- Ti2Rh2GaAl (No. 187): optPBE-vdW volume 14.9 Å³ per atom
- SrPdSn3 (No. 107): AM05 volume 26.1 Å³ per atom [measured: volume 25.77 Å³/atom (diffraction)]
- Zr2Ti3Ge4 (No. 14), at 4 GPa: r²SCAN volume 16.6 Å³ per atom
- LiTaS3 (R3c): MACE-MPA-0 (machine-learned potential) volume 19.6 Å³ per atom
- Mg2In4AlZnSn4 (I222), -0.5% biaxial strain in the (010) plane: PBEsol volume 24.2 Å³ per atom
- Ba3ZnO4 (No. 167): HSE06 volume 18.6 Å³ per atom
- CuSn2Sb3 (No. 8), +0.5% (001) biaxial strain: PBEsol volume 31.2 Å³ per atom
- CrRh6Sn (No. 123): PBEsol volume 13.9 Å³ per atom
- Cs2RbAsF6 (No. 225): HSE06 volume 21.4 Å³ per atom
- C4H6N4O3Te2 (No. 2): r2SCAN+D4 volume 12.3 Å³ per atom
- TiMo2SiN2 (P4mm): PET-OMat-S (machine-learned potential) volume 12.2 Å³ per atom
- KRb2Ag3O6 (No. 12), C2/m ordering, 67% unlike pairs: HSE06 volume 17.2 Å³ per atom